When PbSO4 (Pnma) is measured, the formation enthalpy is -219.9 kcal/mol, or -1.589 eV/atom (BaSO4 type, 298 K). r2SCAN+rVV10, corrected for spin-orbit coupling gives anglesite (PbSO4) [Pnma] a heat of formation of -1.58 eV atom⁻¹.
HSE06+D3 predicts that YbAgGe [#189] has a net magnetic moment μ of 0.00 Bohr magnetons per atom.
As measured, AgI (F-43m) has an electronic permittivity of 4.9 (zincblende). RPBE predicts that AgI [F-43m] has an ε_inf of 4.68.
Measurements on AgBr (Fm-3m) find a highest zone-centre phonon of 85 cm⁻¹ (25 K, far-infrared reflection). PBE0 gives rock-salt silver(I) bromide (remark: without LO-TO splitting) a top zone-centre optical mode of 69 cm⁻¹.